Calculations on Ge2SbGaSe5 in P3m1 with HSEsol yield a theoretical bandgap energy of 0.48 eV.
With HSEsol, we obtain for a (111)-oriented surface of strontiofluorite (strontium difluoride) (16.6 Å thick) a theoretical bandgap energy of 8.34 eV.
With r²SCAN, we obtain for the beta-tin-type indium(III) antimonide (100) surface (11.9 Å thick) a theoretical bandgap energy of 0.00 eV. As measured, bulk InSb (cubic, F-43m) has a band gap of 0.18 eV (300 K).
With TPSS, we obtain for the rutile-type magnesium difluoride (001) surface (10.8 Å thick) a theoretical bandgap energy of 6.34 eV. When bulk MgF2 (P42/mnm) is measured, the band gap is 12.4 eV (reflectance).